Formula; Space group; Case; Functional; Remark; Highest-frequency Γ mode without LO–TO splitting [cm^-1]; expt.
Ta2MoCo; P4/mmm; -; EAM (force field); without LO-TO splitting; 211; -
Rh3NiGa2; P2/m; cell parameters taken from Rh3PtGa2; PBEsol; without LO-TO splitting; 226; -
MnIn12; Im-3; -; SevenNet-l3i5 (machine-learned potential); without LO-TO splitting; 89; -
L10 NiFe; P4/mmm; +1.5% (110) biaxial strain, out-of-plane dimension fixed; EAM (force field); without LO-TO splitting; 432; -
AlNbO4; F-43m; -; PBEsol; without LO-TO splitting; 1024; -
Hf2VS3Te3; P3m1; cell parameters taken from Hf2NbS3Te3; rVV10; without LO-TO splitting; 302; -
InAg2Bi; Pm; at p = 8 GPa; r²SCAN; without LO-TO splitting; 162; -
K2NiF4-type Ca2SiO4; I4/mmm; +1% biaxial strain in the (100) plane; PBEsol; without LO-TO splitting; 758; -
wurtsalt ZnZrN2; P3m1; at p = 5 GPa; PBEsol; without LO-TO splitting; 704; -
SnPbSi2O8; Cmm2; -; PET-MAD-S 1.6 (machine-learned potential); without LO-TO splitting; 844; -
HfTaCS; P-6m2; -; PBEsol; without LO-TO splitting; 660; -
Rb3BAs2; C2/c; -; PBEsol; without LO-TO splitting; 973; -
MgZr3N; Pmmm; -3.6% [100] uniaxial strain, lateral dimensions fixed; r²SCAN; without LO-TO splitting; 600; -
MgScHf; P4/nmm; -; MACE-MPA-0 (machine-learned potential); without LO-TO splitting; 217; -
KGaGeS4; I-4; cell parameters taken from KGaSnS4; r²SCAN; without LO-TO splitting; 368; -
LiHg2BSe4; I-4; +1.5% (001) biaxial strain; PBE0; without LO-TO splitting; 576; -
H4SnNCl3; R3; at p = 1.5 GPa; rVV10; without LO-TO splitting; 3295; -
InYScAl; F-43m; -; HSE06; without LO-TO splitting; 231; -
SrAgIn; Imm2; -; PBEsol; without LO-TO splitting; 139; -
BaPdCdGa; R3m; under uniaxial strain of +1% in the [0001] direction; PBEsol; without LO-TO splitting; 175; -
WO3; P-421m; -0.75% (001) biaxial strain; B3LYP; without LO-TO splitting; 1066; -
SrHfO3; Cmcm; +3% (010) biaxial strain, out-of-plane dimension fixed; PBEsol; without LO-TO splitting; 760; -
RbYTe2; P-3m1; -; MACE-MPA-0 (machine-learned potential); without LO-TO splitting; 167; -
Y2AlInO6; Cm; -; PET-MAD-S 1.6 (machine-learned potential); without LO-TO splitting; 734; -
body-centered tetragonal ZnO; -; -; PBEsol; without LO-TO splitting; 572; ZnO (P63mc): highest zone-centre phonon 552 cm⁻¹ (the silent B1 mode, at 10 K, by inelastic neutron scattering, on a single crystal)
Rh4Ni; I4/m; -; HSE03; without LO-TO splitting; 225; -
Ti2Al3; C2/m; -; HSE06; without LO-TO splitting; 345; -
Cd3Hg2SeTe4; R3m; -; PBEsol; without LO-TO splitting; 163; -
ScSn; Cmcm; -; r²SCAN; without LO-TO splitting; 228; -
Pb3Sc4O9; R-3; cell parameters taken from Ba3Sc4O9; r²SCAN; without LO-TO splitting; 699; -
Rb2PdH2; I4/mmm; -; PBEsol; without LO-TO splitting; 1685; -
LaCu4In; F-43m; +2% (001) biaxial strain, out-of-plane dimension fixed; r²SCAN; without LO-TO splitting; 192; -